Computed values

Compound & Space group & Case & Functional & Remark & Result & experiment \\
\hline
ZnCd$_2$Mg$_3$O$_6$ & P3m1 & - & MACE-MPA-0+D3(BJ) (machine-learned potential) & - & elastic constant C44 17.53 GPa; Poisson's ratio (Hill average) 0.391; longitudinal speed of sound in a polycrystal 5.492 km/s; transverse speed of sound in a polycrystal 2.327 km/s; elastic Debye temperature 330.3 K & - \\
PdNbSi & Pnma & - & HSEsol+SOC & - & density of states within about 0.4 eV of the Fermi level 0.428 states/eV per atom & - \\
C$_8$H$_{28}$F$_6$N$_2$O$_4$V$_2$ & P$\bar{1}$ & under an applied pressure of 1 GPa & r2SCAN+D3(BJ) & - & lattice constant a 6.815 Å; lattice constant b 7.872 Å; density 1.765 g/cm³; mean distance to the nearest neighbour 1.206 Å; shortest distance from H to its first shell of neighbours 0.985 Å; longest distance from H to its first shell of neighbours 1.087 Å & C8H28F6N2O4V2 (P-1): a = 7.012, b = 8.119, c = 9.047 Å (single crystal, single-crystal X-ray diffraction, on the paper's own axes) \\
NiTl$_2$Cl$_5$ & I4mm & - & DFT (LDA) & - & largest spin moment on one atom 0.589 μB; hole mass (harmonic mean over directions) 2.471 m_e & - \\
InAu$_6$ & R$\bar{3}$ & - & HSEsol & - & calculated band gap 0.00 eV & - \\
Pb$_5$S$_2$SeTe$_2$ & I4mm & - & mTASK & - & mean electron effective mass 0.91 electron masses & - \\
wurtzite GeC & P6$_3$mc & - & DFT (PBEsol) & - & static dielectric constant 11.0 & - \\
C$_2$H$_2$N$_4$O$_{12}$ & P2$_1$/c & ε$_{biax}$ = +2.4% in the (010) plane & rVV10 & doubtful & hole mass (harmonic mean over directions) 4.707 m_e & - \\
Ga$_3$BP$_4$ & I$\bar{4}$2m & under an applied pressure of 12 GPa & GLLB-SC & - & mean electron effective mass 0.31 electron masses & - \\
Sc4PtAg3 & P4/mmm & - & DFT (r2SCAN) & - & bulk modulus 100 GPa & - \\
NiCo$_6$Fe$_2$Lu$_3$ & R$\bar{3}$m & - & PET-OMat-S (machine-learned potential) & - & elastic constant C44 41.87 GPa; Poisson's ratio (Hill average) 0.335; longitudinal speed of sound in a polycrystal 4.190 km/s; transverse speed of sound in a polycrystal 2.087 km/s; elastic Debye temperature 288.8 K & - \\
Pd$_2$Pt$_2$Co & I4/mmm & - & DFT (PBEsol) & - & density of states within about 0.2 eV of the Fermi level 1.289 states/eV per atom; spin polarisation near the Fermi level -18.78 %; shear modulus (Hill average) 91.52 GPa; Young's modulus (Hill average) 243.3 GPa; elastic constant C11 414.0 GPa; elastic constant C12 126.2 GPa & - \\